crystal  symmetry  case  theory  ΔHf [eV per atom]  lab value
tetragonal HgSeS2  P-421m, tetragonal  -  r²SCAN+rVV10  0.04  -
CuTe  Cmcm  -  r²SCAN  -0.03  CuTe (Pmmn): formation enthalpy = -23.5 kJ/mol, or -0.122 eV per atom (give or take 0.016, at 298 K, from the electromotive force of cells)
triclinic TiPO3F3  P-1, triclinic  without spin polarization  r²SCAN+rVV10  -3.07  -
orthorhombic Cu2N2IBr  Pmn21, orthorhombic  -  r²SCAN  -0.20  -
rhombohedral Hf2Y5C2N5  R-3m, rhombohedral  without spin polarization  r²SCAN  -1.62  -
orthorhombic AuTe2I  Pmma, orthorhombic  -  r²SCAN+D3  -0.12  -
Rb4PdO3  Imma  -  r²SCAN  -0.95  -
NaRu4P4  Cmmm  -  r²SCAN+rVV10  -0.60  -